Calculations on a nickel substitutional on copper in copper chromium disulfide (CuCrS<sub>2</sub>) (space group R3m) (site fraction 1/7) with GGA-PBEsol yield a lattice parameter a of 3.459 Å, a c-axis lattice parameter of 17.98 Å, an average distance from the dopant site to its 4 nearest neighbors of 2.224 Å and a relative change in volume per atom of -0.984 %.
Calculations on Hf3Zr3O2 (space group P321) with GGA-PBEsol yield a lattice parameter a of 5.545 Å, a c-axis lattice parameter of 5.119 Å, a D<sub>calc</sub> of 10.25 g/cm³, a mean nearest-neighbor separation of 2.232 Å and a mean bond length at the Zr site for 2-fold coordination of 2.261 Å.
Calculations on a silicon substitutional on nitrogen in wurtzite aluminum nitride (space group P6<sub>3</sub>mc) (site fraction 1/18) with GGA-PBE yield a lattice parameter a of 3.169 Å, a c-axis lattice parameter of 5.131 Å, an average distance from the dopant site to its 4 nearest neighbors of 2.272 Å and a relative change in volume per atom of 4.943 %.
Calculations on Pb<sub>2</sub>TeSe (space group P4/mmm) with r²SCAN yield a lattice parameter a of 4.506 Å, a c-axis lattice parameter of 6.375 Å, a D<sub>calc</sub> of 7.967 g/cm³, a mean nearest-neighbor separation of 3.186 Å and a mean bond length at the Te site for 6-fold coordination of 3.187 Å.
Calculations on an arsenic substitutional on selenium (site 1 of 4) in Mo<sub>4</sub>Se<sub>4</sub>TeS<sub>3</sub> (space group Cm) (site fraction 1/8) with PBE+D3(BJ) yield a lattice parameter a of 25.45 Å, a unit-cell parameter b of 3.269 Å, a c-axis lattice parameter of 5.642 Å, an average distance from the dopant site to its 3 nearest neighbors of 2.509 Å and a relative change in volume per atom of -1.680 %.
Measurements on HfSi2 (Cmcm) find a = 3.677, b = 14.55, c = 3.649 Å (X-ray diffraction, on the paper's own axes). Calculations on C49 hafnium disilicide (space group Cmcm) with GGA-PBEsol yield a lattice parameter a of 3.659 Å, a unit-cell parameter b of 14.39 Å and a c-axis lattice parameter of 3.643 Å.
With GGA-PBE, we obtain for a zinc substitutional on aluminum in indium aluminum phosphide InAlP<sub>2</sub> (space group I-4m2) (site fraction 1/8) a lattice parameter a of 8.075 Å, a c-axis lattice parameter of 11.51 Å, an average distance from the dopant site to its 4 nearest neighbors of 2.428 Å and a relative change in volume per atom of -0.240 %.
Calculations on an oxygen substitutional on nitrogen (site 2 of 3) in scandium aluminum nitride Sc<sub>3</sub>AlN<sub>4</sub> (space group Pmmm) (+0.75% equibiaxial strain in (100) ∥ cubic {110}, replacing 1 in every 16) with GGA-PBEsol yield a lattice parameter a of 3.073 Å, a unit-cell parameter b of 4.450 Å, a c-axis lattice parameter of 6.210 Å, an average distance from the dopant site to its 6 nearest neighbors of 2.242 Å and a relative change in volume per atom of -0.338 %.
With GGA-PBEsol, we obtain for an oxygen substitutional on phosphorus in TiCdPAs (space group R3m) (25% O substitution) a lattice parameter a of 3.996 Å, a c-axis lattice parameter of 19.63 Å, an average distance from the dopant site to its 4 nearest neighbors of 2.327 Å and a relative change in volume per atom of -6.541 %.
In the lab, NaLaO2 (I41/amd) shows a = 4.8, c = 11.29 Å (α-LiFeO2 type). With GGA-PBE, we obtain for sodium lanthanum oxide (NaLaO<sub>2</sub>) (space group I4<sub>1</sub>/amd) a lattice parameter a of 4.813 Å, a c-axis lattice parameter of 11.52 Å, a D<sub>calc</sub> of 4.828 g/cm³, a mean nearest-neighbor separation of 2.441 Å and a mean bond length at the La site for 6-fold coordination of 2.451 Å.
With GGA-PBEsol, we obtain for a silver substitutional on copper in barium copper arsenide BaCu<sub>2</sub>As<sub>2</sub> (space group I4/mmm) (site fraction 1/10) a lattice parameter a of 4.252 Å, a c-axis lattice parameter of 11.20 Å, an average distance from the dopant site to its 4 nearest neighbors of 2.614 Å and a relative change in volume per atom of 0.791 %.
In experiments on FeTi (Pm-3m), a = 2.975 Å (CsCl type) and the density is 6.5 g/cm³ (298 K, as-cast). With r²SCAN, we obtain for B2 FeTi a lattice parameter a of 2.939 Å, a D<sub>calc</sub> of 6.783 g/cm³, a mean nearest-neighbor separation of 2.545 Å and a minimum interatomic distance of 2.545 Å.